Calculated properties

Crystal	Symmetry	Case	Method	V/N [Å³ per atom]	experiment
SiO2	Pna21	+3% biaxial strain in the (001) plane	non-SCC DFTB (tight binding)	14.7	unstrained SiO2 (P3221): volume 12.57 Å³/atom (diffraction)
PbHf3O4H6	Fm-3m	at a pressure of 12 GPa	PBEsol	9.7	-